[DFT-HSE06] MoSi2-type AlAu2 [I4/mmm]: volume per atom = 16.4 A^3/atom
[rMS-RPBEl] cubic strontium zinc oxide (Sr3ZnO) [Pm-3m]: volume per atom = 28.9 A^3/atom
[MACE-MPA-0 (machine-learned potential)] tetragonal Ga2S2Te [I4_1md]: volume per atom = 27.3 A^3/atom
[rVV10] orthorhombic Ge [Cmcm]: volume per atom = 21.0 A^3/atom [experiment: Ge (Fd-3m): volume 22.64 Å³/atom (298 K, diffraction)]